DFT results

Q: What does rigid-ion Morse (force field) give for Zn2GeO4 (I-42m) (remark: doubtful: it relaxed to a cell whose proportions differ from the given one's by over 8%)?
A: The cell volume per atom is 13.1 A^3/atom.
Measurements on Zn2GeO4 (R-3) find a volume of 13.41 Å³/atom (diffraction).

Task: estimate the PBEsol+U result for SrIrCuZn (R3m, no. 160).
Answer: cell volume per atom 20.8 A^3/atom